DFT results

Calculations on MoRu (P4/mmm) (on the lattice of MoCu) with PBEsol (remark: without LO-TO splitting) yield a highest Γ-point phonon frequency of 251 cm^-1.
As measured, Co (Fm-3m) has a C12 of 160 GPa (298 K), a C44 of 92 GPa (298 K) and a Poisson's ratio of 0.337 (β (fcc), 298 K). As measured, Co (P63/mmc) has a longitudinal speed of sound of 5.73 km/s (polycrystal). As measured, Co (cubic close-packed (fcc), nanocrystalline, Fm-3m) has an ordered moment of 1.8 μB (film, 21.6 nm, for Co, 300 K, SQUID magnetometry). As measured, Co (fcc + hcp) has a transverse speed of sound of 2.98 km/s (polycrystal, cast, mixed 33% fcc and 67% hcp). Calculations on face-centered cubic Co with r2SCAN yield a C12 of 179.0 GPa, a C44 of 173.4 GPa, a max. atomic spin moment ms of 1.854 Bohr magnetons, a ν_VRH of 0.282, a polycrystalline longitudinal elastic wave velocity vl of 6.342 km s⁻¹ and a transverse wave speed cT in a polycrystalline solid of 3.496 km s⁻¹.
Calculations on Ta2Nb3C5 (Amm2) (with the lattice vectors of Ta2Nb3N5) with PBE yield a DOS within ~0.2 eV of EF of 0.754 states/eV per atom.
Calculations on α-quartz SiO2 (P3121) (+2.4% biaxial strain in the (0001) plane) with PBEsol yield a lattice strain perpendicular to the (0001) planes of -0.318 %.
Calculations on Ge5STe4 (Cm) (+2.4% (001) biaxial strain) with GW (G₀W₀@PBE) yield a calculated electronic band gap of 0.45 eV.
Calculations on ZrW2HfSi4 (Pmm2) (external pressure of 4 GPa) with PBE yield a DOS within ~0.2 eV of EF of 0.363 states/eV per atom.
When CoSe (P63/mmc) is measured, the volume is 15.12 Å³/atom (diffraction). Calculations on CoSe (P63/mmc) with PBEsol yield a volume per atom of 13.9 Å^3/atom.
Calculations on ZnScAlO4 (R3m) (external pressure of 4 GPa) with MACE-MPA-0 (machine-learned potential) yield a volume per atom of 10.9 Å^3/atom.